DFT results

Sr2NiCuSb2 in P-6m2, no. 187, (0001) in-plane biaxial strain of +2.4%, no out-of-plane cell relaxation by GGA-PBEsol → lowest zone-center optical phonon frequency (negative if imaginary) 58.87 cm^-1
ordered Cd0.5Mg0.5Se0.25S0.75 in C2, no. 5 by r²SCAN → lowest zone-center optical phonon frequency (negative if imaginary) 63.16 cm^-1
LaNiAl3 in I4mm, no. 107 by GGA-PBEsol → lowest zone-center optical phonon frequency (negative if imaginary) 101.6 cm^-1, ρab (phonon-limited, 300 K) 22.90 μΩ-cm, c-axis electron-phonon resistivity at 300 K 30.06 μΩ-cm, EPC constant λ 0.412, electronic mean free path at T = 300 K 6.160 nm
SiH3Br in Cmc21, no. 36, at 4 gigapascals by DFT-LDA (remark: doubtful: it relaxed to a cell whose proportions differ from the given one's by over 8%) → lowest zone-center optical phonon frequency (negative if imaginary) 55.31 cm^-1
BiGaF6 in R-3, -0.5% biaxial strain in the (11-20) plane by PBE0+SOC → lowest zone-center optical phonon frequency (negative if imaginary) 80.10 cm^-1
NaK2AlF6 in Fm-3m, no. 225 by r²SCAN → lowest zone-center optical phonon frequency (negative if imaginary) 64.26 cm^-1, average high-frequency dielectric constant 1.946, long-wavelength index of refraction (isotropic average) 1.395, birefringence n∥ − n⊥ relative to the optic axis 0.000 [measured: refractive index 1.376 (at 589 nm)]
AgNCO in P21/m, no. 11 by DFT-LDA → lowest zone-center optical phonon frequency (negative if imaginary) 31.33 cm^-1
B7N5P2 in I-4m2, no. 119, at 20 gigapascals by r²SCAN → lowest zone-center optical phonon frequency (negative if imaginary) 226.5 cm^-1, lattice thermal conductivity at 300 K, averaged over x, y and z 271.5 W m-1 K-1, phonon thermal conductivity perpendicular to the c-axis at 300 K 327.9 W m-1 K-1, mean phonon thermal conductivity κph at 300 K, excluding phonon-isotope scattering 311.8 W m-1 K-1
CaAgRhH6 in F-43m, no. 216, -0.75% [001] uniaxial strain by r²SCAN → lowest zone-center optical phonon frequency (negative if imaginary) 57.25 cm^-1, average high-frequency dielectric constant 5.101, long-wavelength index of refraction (isotropic average) 2.258, birefringence n∥ − n⊥ relative to the optic axis -0.004
Pt2AuCu3 in P4/mmm, no. 123 by GGA-PBEsol → lowest zone-center optical phonon frequency (negative if imaginary) 85.95 cm^-1
ScO2 in C2/m, no. 12, +3% [100] uniaxial strain by GGA-PBEsol → lowest zone-center optical phonon frequency (negative if imaginary) 198.6 cm^-1
CuSiO3 in Pmma, no. 51, (001) in-plane biaxial strain of +1%, no out-of-plane cell relaxation by rVV10 (remark: not the ground state) → lowest zone-center optical phonon frequency (negative if imaginary) 42.14 cm^-1
SO2 in P212121, no. 19 by PET-OMat-S+D3(BJ) (machine-learned potential) → lowest zone-center optical phonon frequency (negative if imaginary) 56.93 cm^-1
ordered GaP0.2As0.8 in I-4m2, no. 119, at the lattice parameters of In5PAs4 by GGA-PBEsol → lowest zone-center optical phonon frequency (negative if imaginary) 53.75 cm^-1
TiV4W in F-43m, -2% biaxial strain in the (001) plane by GGA-PBEsol → lowest zone-center optical phonon frequency (negative if imaginary) 154.1 cm^-1
NiPt2 in I4/mmm, no. 139 by BEEF-vdW → lowest zone-center optical phonon frequency (negative if imaginary) 92.01 cm^-1